First-principles data

Measurements on Li3Al2 (R-3m) find a = 4.482, c = 14.18 Å (powder X-ray diffraction). DFT-HSE06 gives Li3Al2 (R-3m) a lattice constant a of 4.436 angstrom and a c-axis lattice parameter of 14.069 angstrom.

Experiment gives CaAl2 (Fd-3m) a = 8.04 Å (C15 (Cu2Mg type), diffraction). HSEsol gives C15 CaAl2 (Fd-3m) a lattice constant a of 7.962 angstrom.

As measured, SbSeI (Pnma) has a = 8.708, b = 4.131, c = 10.422 Å (on the paper's own axes). DFT-r2SCAN gives SbSeI (Pnma) a lattice constant a of 9.069 angstrom, a unit-cell edge length b of 4.172 angstrom and a c-axis lattice parameter of 10.745 angstrom.

In the lab, Ni2MnSn (Fm-3m) shows a = 6.052 Å. DFT-HSE06 gives Heusler Ni2MnSn (Fm-3m) a lattice constant a of 6.058 angstrom.

Experiment gives Cu3PS4 (Pmn21) a = 7.289, b = 6.334, c = 6.083 Å (single crystal, 296 K, single-crystal XRD, on the paper's own axes). LAK predicts that Cu3PS4 (Pmn21) has a lattice constant a of 7.367 angstrom, a unit-cell edge length b of 6.401 angstrom and a c-axis lattice parameter of 6.131 angstrom.

As measured, TlMnCl3 (Pm-3m) has a = 5.02 Å (G0, cubic perovskite, 330 K). RPBE gives cubic TlMnCl3 a lattice constant a of 5.165 angstrom.

Experimentally, UO (Fm-3m) has a = 4.93 Å (NaCl type, 298 K). AM05 gives rock-salt UO a lattice constant a of 4.784 angstrom.

In the lab, BiVO4 (I41/amd) shows a = 7.307, c = 6.466 Å. PBE+U predicts that tetragonal zircon BiVO4 (I41/amd) has a lattice constant a of 7.399 angstrom and a c-axis lattice parameter of 6.482 angstrom.

In the lab, WTe2 (Pmn21) shows a = 3.496, b = 6.282, c = 14.073 Å (orthorhombic Td, earlier experimental lattice parameter, on the paper's own axes). BLYP gives WTe2 (Pmn21) (remark: it relaxed far from the starting structure) a lattice constant a of 3.625 angstrom, a unit-cell edge length b of 6.436 angstrom and a c-axis lattice parameter of 28.847 angstrom.

Experiment gives LaSi (Pnma) a = 8.392, b = 3.999, c = 6.062 Å (X-ray diffraction, on the paper's own axes). PBE+D3 gives FeB-type LaSi a lattice constant a of 8.371 angstrom, a unit-cell edge length b of 3.948 angstrom and a c-axis lattice parameter of 5.982 angstrom.

As measured, La3Se4 (I-43d) has a = 9.06 Å (diffraction). revPBE predicts that La3Se4 (I-43d) has a lattice constant a of 9.165 angstrom.

Experimentally, LuPtBi (F-43m) has a = 6.578 Å (single crystal, X-ray diffraction). revPBE+D3 gives half-Heusler LuPtBi a lattice constant a of 6.566 angstrom.

In experiments on TlInTe2 (I4/mcm), a = 8.494 Å. RPBE predicts that tetragonal TlInTe2 (I4/mcm) has a lattice constant a of 9.006 angstrom and a c-axis lattice parameter of 7.466 angstrom.

As measured, BiSbTeSe2 (R3m) has a = 4.16, c = 29.41 Å (powder XRD of crushed crystals). PBE+D3 gives BiSbTeSe2 (R3m) a lattice constant a of 4.166 angstrom and a c-axis lattice parameter of 28.920 angstrom.

r2SCAN0 gives La3Ni (Pnma) a lattice constant a of 7.179 angstrom, a unit-cell edge length b of 10.559 angstrom and a c-axis lattice parameter of 6.783 angstrom.

Experiment gives BaCO3 (Pnma) a = 5.31 Å (oP20, on the paper's own axes). rVV10 gives witherite (BaCO3) (Pnma) a lattice constant a of 6.377 angstrom, a unit-cell edge length b of 5.361 angstrom and a c-axis lattice parameter of 8.970 angstrom.